Computed values

- LiSbO2 in P4mm, sheet, 1 layer: HSE06@PBE computed band gap 3.2 eV
- Mo in Im-3m, #229, (001) facet, 12.6 Å film: optB88-vdW computed band gap 0.0 eV; vs measured: bulk Mo (Im-3m): band gap 0 eV (a metal, no gap)
- Bi2ScFeO6 in R3, #146: DFT-LDA computed band gap 0.9 eV
- RuNi in P4/mmm, #123, (110) facet, 5.4 Å film: DFT (r2SCAN) computed band gap 0.0 eV
- BiSbSe3, 2D sheet: SCAN computed band gap 0.8 eV
- Ge3Si in P63mc, #186, (10-10) facet, 6.8 Å film, hydrogen-capped: DFT-LDA computed band gap 1.0 eV
- t-HfO2, (100) facet, 7.1 Å film: DFT (r2SCAN) computed band gap 4.3 eV; vs measured: bulk HfO2 (phase not stated): band gap 5.68 eV
- vacancy-ordered layered perovskite Cs3Bi2Br9: hybrid DFT (HSE06) computed band gap 3.3 eV; vs measured: optical gap 2.58 eV (layered vacancy-ordered triple perovskite, powder, 300 K, diffuse reflectance)
- TaIrS4 in Pmn21, #31, 2D sheet, 1 layer: PBE0@PBE computed band gap 2.0 eV
- WSSe in Cm, sheet, 2 layers: r2SCAN+D3(BJ) computed band gap 1.5 eV; vs measured: WSSe (P3m1): optical gap 1.9 eV (film, 1 layer, 0 K, photoluminescence)
- zinc-blende GaSb in F-43m: PW91 computed band gap 0.0 eV; vs measured: band gap 0.67 eV (298 K)
- TiGe2O6 in C2, #5, (001) facet, 11.7 Å film: hybrid DFT (HSE06) computed band gap 5.8 eV